DFT results

Compound  Symmetry  Functional  Average volume per atom [Å³/atom]  measured
Hf3Ag  Pm-3n  PBEsol  20  -
HfSc5Rh4In6  Amm2  r2SCAN  20  -
TaSi  Pnma  HSE12s+SOC  15  -
LaZn2Ga2  Fmmm  PET-OMat-S (machine-learned potential)  20  -
C14 Laves phase GdOs2  -  PBEsol  18  volume = 18.05 Å³/atom (diffraction)
Zr2N2O  C2/m  HSE06  14  -
BaAu2SnS4  I222  HSE06  27  -
ScZrRu2  Fm-3m  PBEsol  16  -
BaSrSi  F-43m  PET-MAD-S 1.6 (machine-learned potential)  40  -
Pd2AsTe  P21/c  PBEsol  19  -
Sc2CdS4  Fd-3m  LDA  21  -
Ge2Bi3SbSe8  Pm  rev-vdW-DF2  27  -